First-principles data

Within DFT-LDA, InVP2Cl2 (space group Cm) (remark: doubtful) is found to have a volume per atom of 22.5 Å^3/atom.
RuCoAl2 (space group P21) was studied in PET-OMAD-S (machine-learned potential), where its volume per atom equals 12.7 Å^3/atom.
HgZn2S2Se (space group No. 8) was studied in PBEsol+D3(BJ), where its volume per atom equals 21.3 Å^3/atom.
Al2RhRu3Ti2 (space group No. 123) (+1% (001) biaxial strain) was studied in PET-OMAD-S (machine-learned potential), where its volume per atom equals 13.9 Å^3/atom.
Within GGA-PBE, CuCo2 (space group No. 140) (at 9 gigapascals) is found to have a volume per atom of 11.3 Å^3/atom.
Measurements on KNbO3 (P4mm) find a volume of 12.98 Å³/atom (diffraction). rhombohedral potassium metaniobate (space group No. 160) was studied in r²SCAN, where its volume per atom equals 13.0 Å^3/atom.
Within GGA-PBEsol, KScTi2O6 (space group Amm2) is found to have a volume per atom of 11.7 Å^3/atom.
Experimentally, unstrained AlAg (R-3m) has a volume of 17.18 Å³/atom (diffraction). Within DFT-LDA, AlAg (space group No. 187) (+0.8% (0001) biaxial strain) is found to have a volume per atom of 15.9 Å^3/atom.
Within GGA-PBE, PbSnSTe (space group Pmm2) (-3% biaxial strain in the (001) plane) is found to have a volume per atom of 31.0 Å^3/atom.
Experiment gives SiS2 (I-42d) a volume of 21.34 Å³/atom (diffraction). Within DFT-LDA, tetragonal SiS2 (space group I-42d) is found to have a volume per atom of 20.8 Å^3/atom.
Sn2Fe3Cr3 (space group No. 187) (+1% [0001] uniaxial strain) was studied in PET-OMat-S (machine-learned potential), where its volume per atom equals 14.1 Å^3/atom.
Cu3Ru2 (space group No. 166) (-1% (0001) biaxial strain) was studied in CHGNet 0.3.0 (machine-learned potential), where its volume per atom equals 12.8 Å^3/atom.
hafnium titanate (HfTiO4) (space group No. 4) was studied in PET-OMat-S+D3(BJ) (machine-learned potential), where its volume per atom equals 10.6 Å^3/atom.
Within GGA-PBE, Al3GaInN5 (space group No. 160) (-2% (0001) biaxial strain) is found to have a volume per atom of 11.5 Å^3/atom.
Within GGA-PBEsol, L21 ZnNi2Ge is found to have a volume per atom of 11.7 Å^3/atom.
Within GGA-PBE, Pb3CuZr5 (space group No. 193) (at 2 gigapascals) is found to have a volume per atom of 21.7 Å^3/atom.
Ni2TiHfSi4 (space group No. 6) (-1% [100] uniaxial strain) was studied in GGA-PBE, where its volume per atom equals 14.4 Å^3/atom.
Ga2PAs (space group No. 160) was studied in PET-OMat-S+D3(BJ) (machine-learned potential), where its volume per atom equals 21.5 Å^3/atom.
When RbBr (Fm-3m) at ambient pressure is measured, the volume is 40.65 Å³/atom (diffraction). Within revTPSS, NaCl-type rubidium bromide (at 2 gigapascals) is found to have a volume per atom of 37.9 Å^3/atom.
Within PBE+U, ZnFe11O16 (space group No. 115) is found to have a volume per atom of 11.4 Å^3/atom.
Experiment gives Fe (Fm-3m) a volume of 11.58 Å³/atom (diffraction). Fe (space group Fm-3m) was studied in AM05, where its volume per atom equals 9.8 Å^3/atom.
V2SeS (space group No. 12) was studied in GGA-PBEsol, where its volume per atom equals 14.0 Å^3/atom.
Within GFN1-xTB (tight binding), Ga3AlO6 (space group No. 8) (-0.75% (001) biaxial strain) is found to have a volume per atom of 10.9 Å^3/atom.
Sn2PbBaO6 (space group No. 225) was studied in GGA-PBE, where its volume per atom equals 14.4 Å^3/atom.
NiVGe2Si2 (space group No. 22) was studied in SevenNet-0 (machine-learned potential), where its volume per atom equals 13.7 Å^3/atom.
Mo3W2Ta (space group No. 6) (-0.75% [100] uniaxial strain) was studied in GGA-PBEsol, where its volume per atom equals 15.8 Å^3/atom.
Within AM05, PdCuAl2 (space group P-3m1) is found to have a volume per atom of 15.6 Å^3/atom.
As measured, SnO2 (P42/mnm) has a volume of 11.92 Å³/atom (diffraction). Within MACE-MPA-0 (machine-learned potential), tin(IV) oxide (SnO2) (space group No. 70) is found to have a volume per atom of 23.5 Å^3/atom.
Within GGA-PBE, NiCo2Ti3Si3 (space group No. 38) is found to have a volume per atom of 13.1 Å^3/atom.
NbZr2N3 (space group No. 164) was studied in WC, where its volume per atom equals 11.5 Å^3/atom.
Within MACE-MPA-0 (machine-learned potential), YScSi2O7 (space group C2) is found to have a volume per atom of 12.5 Å^3/atom.
Al2TiLa3O9 (space group No. 65) was studied in r²SCAN, where its volume per atom equals 11.3 Å^3/atom.